Relaxed structures from a DFT study of Co on Ge's site in Ge (Fd-3m); neutral

They can include metastable forms, forms that only their symmetry keeps from distorting, and reference structures, such as a clean host or a free molecule. Many lattices were held, and may come from another functional.

A supercell with the defect (1 Co and 63 Ge atoms, net moment 1 μB), relaxed in r2SCAN:
64
Lattice="0 0 11.3609 0 -11.3609 0 11.3609 0 0" pbc="T T T"
Co 0.709 -10.65 0.711
Ge 6.39 -10.651 0.71
Ge 3.529 -7.83 0.703
Ge 9.251 -7.83 0.718
Ge 0.71 -4.971 0.71
Ge 6.39 -4.97 0.71
Ge 3.529 -2.11 0.718
Ge 9.251 -2.11 0.702
Ge 10.731 -9.308 2.052
Ge 4.962 -9.233 2.129
Ge 2.128 -6.397 2.129
Ge 7.816 -6.396 2.132
Ge 4.965 -3.545 2.132
Ge 10.652 -3.543 2.128
Ge 7.818 -0.708 2.128
Ge 2.051 -0.631 2.051
Ge 3.529 -10.658 3.53
Ge 9.251 -10.643 3.529
Ge 0.702 -7.83 3.531
Ge 6.39 -7.813 3.548
Ge 3.548 -4.97 3.548
Ge 9.233 -4.97 3.548
Ge 0.717 -2.11 3.529
Ge 6.39 -2.127 3.548
Ge 2.128 -9.232 4.964
Ge 7.816 -9.23 4.965
Ge 4.97 -6.391 4.97
Ge 10.649 -6.395 4.966
Ge 2.131 -3.545 4.965
Ge 7.811 -3.549 4.97
Ge 4.965 -0.711 4.966
Ge 10.653 -0.708 4.962
Ge 0.71 -10.651 6.391
Ge 6.39 -10.651 6.391
Ge 3.548 -7.813 6.391
Ge 9.233 -7.813 6.391
Ge 0.71 -4.97 6.391
Ge 6.39 -4.97 6.391
Ge 3.547 -2.128 6.391
Ge 9.233 -2.128 6.39
Ge 4.964 -9.23 7.817
Ge 10.653 -9.233 7.818
Ge 2.132 -6.395 7.816
Ge 7.811 -6.391 7.812
Ge 4.969 -3.549 7.811
Ge 10.649 -3.545 7.816
Ge 2.127 -0.708 7.819
Ge 7.816 -0.712 7.816
Ge 6.391 -7.813 9.234
Ge 3.548 -4.97 9.233
Ge 9.233 -4.971 9.233
Ge 6.389 -2.128 9.233
Ge 9.251 -10.659 9.251
Ge 3.528 -10.643 9.252
Ge 0.718 -7.83 9.25
Ge 0.702 -2.11 9.251
Ge 4.965 -6.396 10.65
Ge 7.816 -3.545 10.649
Ge 2.049 -9.309 10.73
Ge 7.819 -9.233 10.653
Ge 10.653 -6.398 10.652
Ge 2.128 -3.543 10.653
Ge 4.962 -0.708 10.653
Ge 10.73 -0.631 10.73

A supercell with the defect (1 Co and 215 Ge atoms, net moment 1 μB), relaxed in r2SCAN:
216
Lattice="0 0 17.0413 0 -17.0413 0 17.0413 0 0" pbc="T T T"
Co 0.71 -16.333 0.708
Ge 6.381 -16.336 0.705
Ge 12.082 -16.33 0.712
Ge 3.514 -13.525 0.708
Ge 9.233 -13.495 0.71
Ge 14.928 -13.506 0.749
Ge 0.709 -10.661 0.711
Ge 6.381 -10.662 0.715
Ge 12.072 -10.652 0.714
Ge 3.55 -7.81 0.709
Ge 9.231 -7.811 0.715
Ge 14.914 -7.812 0.71
Ge 0.715 -4.962 0.706
Ge 6.391 -4.97 0.708
Ge 12.082 -4.961 0.714
Ge 3.54 -2.121 0.718
Ge 9.231 -2.129 0.709
Ge 14.946 -2.095 0.708
Ge 16.423 -15.001 2.04
Ge 2.061 -0.642 2.014
Ge 4.963 -14.912 2.129
Ge 10.656 -14.91 2.131
Ge 2.117 -12.089 2.137
Ge 7.81 -12.073 2.13
Ge 13.491 -12.071 2.131
Ge 4.964 -9.233 2.13
Ge 10.65 -9.23 2.13
Ge 16.33 -9.235 2.131
Ge 2.127 -6.388 2.128
Ge 7.809 -6.388 2.128
Ge 13.492 -6.389 2.13
Ge 4.97 -3.55 2.127
Ge 10.654 -3.544 2.13
Ge 16.333 -3.543 2.129
Ge 7.808 -0.706 2.128
Ge 13.511 -0.697 2.137
Ge 3.514 -16.333 3.516
Ge 9.233 -16.331 3.547
Ge 14.928 -16.292 3.535
Ge 0.67 -13.506 3.535
Ge 6.389 -13.492 3.549
Ge 3.544 -10.658 3.546
Ge 0.71 -7.812 3.547
Ge 6.389 -7.811 3.549
Ge 3.548 -4.966 3.545
Ge 9.231 -4.968 3.548
Ge 14.912 -4.969 3.549
Ge 0.713 -2.095 3.517
Ge 6.386 -2.127 3.544
Ge 12.079 -2.124 3.546
Ge 12.073 -13.488 3.553
Ge 9.23 -10.65 3.551
Ge 14.909 -10.652 3.553
Ge 12.07 -7.81 3.551
Ge 2.116 -14.904 4.952
Ge 7.81 -14.911 4.969
Ge 13.491 -14.91 4.97
Ge 4.965 -12.073 4.968
Ge 10.649 -12.07 4.971
Ge 16.329 -12.07 4.971
Ge 2.125 -9.234 4.969
Ge 7.808 -9.23 4.97
Ge 13.49 -9.228 4.971
Ge 4.967 -6.389 4.969
Ge 10.65 -6.388 4.969
Ge 16.331 -6.39 4.969
Ge 2.131 -3.533 4.955
Ge 7.809 -3.547 4.969
Ge 13.493 -3.546 4.968
Ge 4.952 -0.71 4.954
Ge 10.655 -0.706 4.969
Ge 16.325 -0.698 4.953
Ge 0.709 -16.33 6.38
Ge 6.381 -16.327 6.379
Ge 12.072 -16.327 6.389
Ge 3.544 -13.495 6.383
Ge 9.23 -13.49 6.391
Ge 14.909 -13.488 6.389
Ge 0.706 -10.652 6.39
Ge 6.388 -10.652 6.389
Ge 12.071 -10.651 6.39
Ge 3.546 -7.812 6.386
Ge 9.23 -7.81 6.39
Ge 14.911 -7.81 6.391
Ge 0.705 -4.961 6.38
Ge 6.389 -4.969 6.388
Ge 12.072 -4.968 6.389
Ge 3.546 -2.125 6.387
Ge 9.232 -2.127 6.386
Ge 14.914 -2.124 6.384
Ge 4.964 -14.911 7.808
Ge 10.65 -14.912 7.812
Ge 16.33 -14.91 7.806
Ge 2.125 -12.073 7.807
Ge 7.808 -12.072 7.811
Ge 13.49 -12.07 7.813
Ge 4.967 -9.231 7.81
Ge 10.651 -9.23 7.811
Ge 16.332 -9.23 7.812
Ge 2.131 -6.386 7.807
Ge 7.81 -6.39 7.81
Ge 13.492 -6.388 7.811
Ge 4.969 -3.549 7.809
Ge 10.651 -3.548 7.81
Ge 16.331 -3.543 7.808
Ge 2.125 -0.704 7.809
Ge 7.806 -0.711 7.806
Ge 13.492 -0.705 7.807
Ge 3.55 -16.332 9.231
Ge 9.231 -16.326 9.23
Ge 14.914 -16.331 9.229
Ge 0.71 -13.495 9.229
Ge 6.389 -13.493 9.231
Ge 12.07 -13.49 9.231
Ge 3.546 -10.655 9.229
Ge 9.23 -10.651 9.231
Ge 14.911 -10.65 9.231
Ge 0.705 -7.811 9.23
Ge 6.389 -7.811 9.23
Ge 12.072 -7.81 9.231
Ge 3.549 -4.97 9.228
Ge 9.231 -4.969 9.23
Ge 14.913 -4.968 9.231
Ge 0.711 -2.129 9.231
Ge 6.39 -2.129 9.229
Ge 12.074 -2.127 9.229
Ge 2.126 -14.913 10.653
Ge 7.809 -14.913 10.653
Ge 13.492 -14.911 10.652
Ge 4.967 -12.072 10.652
Ge 10.65 -12.072 10.654
Ge 16.331 -12.073 10.652
Ge 2.131 -9.235 10.655
Ge 7.81 -9.231 10.652
Ge 13.492 -9.23 10.654
Ge 4.97 -6.39 10.651
Ge 10.651 -6.39 10.652
Ge 16.333 -6.389 10.653
Ge 2.13 -3.549 10.651
Ge 7.81 -3.55 10.651
Ge 13.492 -3.547 10.652
Ge 4.97 -0.71 10.651
Ge 10.654 -0.712 10.655
Ge 16.333 -0.706 10.653
Ge 0.714 -16.336 12.08
Ge 6.391 -16.334 12.071
Ge 12.082 -16.327 12.08
Ge 3.548 -13.496 12.075
Ge 9.231 -13.493 12.073
Ge 14.912 -13.492 12.073
Ge 0.705 -10.662 12.08
Ge 6.389 -10.654 12.072
Ge 12.072 -10.652 12.073
Ge 3.549 -7.813 12.071
Ge 9.231 -7.811 12.072
Ge 14.913 -7.811 12.073
Ge 0.713 -4.97 12.071
Ge 6.391 -4.971 12.07
Ge 12.074 -4.969 12.072
Ge 3.552 -2.131 12.069
Ge 9.233 -2.129 12.072
Ge 14.917 -2.128 12.075
Ge 4.97 -14.915 13.492
Ge 10.654 -14.911 13.498
Ge 16.332 -14.912 13.499
Ge 2.131 -12.086 13.509
Ge 7.809 -12.073 13.494
Ge 13.493 -12.073 13.496
Ge 4.969 -9.232 13.492
Ge 10.651 -9.231 13.493
Ge 16.331 -9.233 13.498
Ge 2.13 -6.39 13.492
Ge 7.81 -6.39 13.491
Ge 13.492 -6.389 13.494
Ge 16.334 -3.551 13.491
Ge 4.97 -3.55 13.491
Ge 10.653 -3.549 13.492
Ge 2.136 -0.717 13.497
Ge 7.811 -0.71 13.493
Ge 13.507 -0.71 13.509
Ge 3.54 -16.323 14.921
Ge 9.231 -16.332 14.913
Ge 14.945 -16.333 14.946
Ge 0.712 -13.524 14.946
Ge 6.385 -13.497 14.914
Ge 12.078 -13.495 14.917
Ge 3.546 -10.654 14.916
Ge 9.232 -10.655 14.915
Ge 14.914 -10.657 14.917
Ge 0.712 -7.811 14.913
Ge 6.39 -7.812 14.912
Ge 12.074 -7.812 14.914
Ge 3.552 -4.972 14.91
Ge 9.233 -4.97 14.912
Ge 14.917 -4.966 14.914
Ge 0.702 -2.121 14.92
Ge 6.392 -2.131 14.91
Ge 12.075 -2.126 14.916
Ge 7.808 -14.913 16.335
Ge 13.511 -14.904 16.344
Ge 4.952 -12.087 16.332
Ge 10.655 -12.072 16.336
Ge 16.325 -12.088 16.344
Ge 2.125 -9.232 16.337
Ge 7.806 -9.235 16.33
Ge 13.492 -9.234 16.336
Ge 4.97 -6.39 16.331
Ge 10.654 -6.386 16.33
Ge 16.333 -6.388 16.336
Ge 2.136 -3.544 16.325
Ge 7.811 -3.549 16.332
Ge 13.507 -3.532 16.331
Ge 4.964 -0.716 16.325
Ge 10.654 -0.704 16.337
Ge 2.061 -15.027 16.399
Ge 16.447 -0.643 16.398

A supercell with the defect (1 Co and 63 Ge atoms, net moment 1 μB), relaxed in HSE06 with r2SCAN's correction to the forces for the k-mesh:
64
Lattice="0 0 11.3504 0 -11.3504 0 11.3504 0 0" pbc="T T T"
Co 0.708 -10.64 0.71
Ge 6.386 -10.64 0.711
Ge 3.534 -7.815 0.703
Ge 9.233 -7.813 0.725
Ge 0.709 -4.967 0.711
Ge 6.386 -4.968 0.705
Ge 3.542 -2.123 0.712
Ge 9.233 -2.116 0.703
Ge 10.682 -9.264 2.086
Ge 4.958 -9.222 2.128
Ge 2.121 -6.391 2.13
Ge 7.802 -6.383 2.134
Ge 4.967 -3.549 2.131
Ge 10.641 -3.539 2.129
Ge 2.097 -0.679 2.091
Ge 7.81 -0.702 2.131
Ge 3.534 -10.648 3.535
Ge 9.233 -10.625 3.536
Ge 0.694 -7.815 3.536
Ge 6.383 -7.805 3.545
Ge 3.544 -4.968 3.542
Ge 9.224 -4.963 3.545
Ge 0.716 -2.116 3.536
Ge 6.386 -2.126 3.541
Ge 2.121 -9.22 4.959
Ge 7.802 -9.217 4.968
Ge 4.962 -6.383 4.967
Ge 10.636 -6.383 4.968
Ge 2.13 -3.545 4.964
Ge 7.802 -3.543 4.967
Ge 4.964 -0.711 4.964
Ge 10.64 -0.702 4.96
Ge 0.709 -10.64 6.384
Ge 6.386 -10.645 6.382
Ge 3.544 -7.808 6.382
Ge 9.224 -7.805 6.387
Ge 0.713 -4.967 6.383
Ge 6.385 -4.966 6.384
Ge 3.546 -2.127 6.383
Ge 9.228 -2.125 6.383
Ge 4.967 -9.22 7.801
Ge 10.641 -9.222 7.812
Ge 2.13 -6.386 7.805
Ge 7.802 -6.383 7.807
Ge 4.963 -3.545 7.806
Ge 10.638 -3.548 7.802
Ge 2.125 -0.707 7.807
Ge 7.805 -0.711 7.805
Ge 3.542 -10.638 9.228
Ge 9.233 -10.647 9.234
Ge 0.716 -7.814 9.234
Ge 6.386 -7.809 9.224
Ge 3.546 -4.967 9.223
Ge 9.227 -4.968 9.224
Ge 0.706 -2.123 9.228
Ge 6.386 -2.127 9.223
Ge 7.81 -9.219 10.648
Ge 4.963 -6.387 10.639
Ge 10.639 -6.39 10.648
Ge 2.125 -3.543 10.644
Ge 7.805 -3.545 10.639
Ge 4.963 -0.706 10.644
Ge 2.097 -9.259 10.672
Ge 10.676 -0.678 10.672

A supercell with the defect (1 Co and 63 Ge atoms, net moment 1 μB), relaxed in PBEsol with r2SCAN's correction to the forces for the k-mesh:
64
Lattice="0 0 11.4023 0 -11.4023 0 11.4023 0 0" pbc="T T T"
Co 0.697 -10.673 0.729
Ge 6.415 -10.693 0.709
Ge 3.544 -7.867 0.696
Ge 9.291 -7.867 0.702
Ge 0.716 -4.99 0.708
Ge 6.415 -4.989 0.715
Ge 3.528 -2.103 0.729
Ge 9.293 -2.118 0.696
Ge 10.782 -9.358 2.044
Ge 2.014 -0.589 2.033
Ge 4.98 -9.268 2.135
Ge 2.144 -6.421 2.13
Ge 7.85 -6.425 2.137
Ge 4.976 -3.551 2.139
Ge 10.693 -3.555 2.134
Ge 7.845 -0.72 2.13
Ge 3.544 -10.706 3.535
Ge 9.291 -10.7 3.535
Ge 0.722 -7.867 3.535
Ge 0.729 -2.118 3.535
Ge 6.418 -7.845 3.558
Ge 3.564 -4.99 3.562
Ge 9.271 -4.992 3.557
Ge 6.415 -2.139 3.562
Ge 2.144 -9.272 4.981
Ge 7.85 -9.265 4.978
Ge 4.991 -6.416 4.986
Ge 10.69 -6.425 4.978
Ge 2.14 -3.557 4.986
Ge 7.841 -3.565 4.986
Ge 4.982 -0.715 4.986
Ge 10.698 -0.719 4.981
Ge 0.717 -10.693 6.412
Ge 6.415 -10.687 6.413
Ge 3.564 -7.84 6.412
Ge 9.27 -7.845 6.411
Ge 0.71 -4.989 6.413
Ge 6.415 -4.989 6.413
Ge 3.56 -2.135 6.418
Ge 9.266 -2.138 6.412
Ge 10.693 -9.268 7.848
Ge 2.14 -6.417 7.845
Ge 7.841 -6.416 7.837
Ge 4.987 -3.562 7.84
Ge 7.842 -0.715 7.845
Ge 4.975 -9.263 7.852
Ge 10.689 -3.55 7.852
Ge 2.133 -0.708 7.857
Ge 3.528 -10.674 9.3
Ge 9.292 -10.706 9.284
Ge 0.729 -7.868 9.284
Ge 6.415 -7.84 9.263
Ge 3.56 -4.984 9.267
Ge 9.266 -4.99 9.263
Ge 0.696 -2.102 9.301
Ge 6.409 -2.135 9.267
Ge 7.846 -9.272 10.683
Ge 4.982 -6.416 10.687
Ge 10.698 -6.421 10.683
Ge 7.842 -3.557 10.687
Ge 2.133 -3.546 10.694
Ge 4.972 -0.708 10.695
Ge 2.014 -9.369 10.813
Ge 10.792 -0.588 10.814
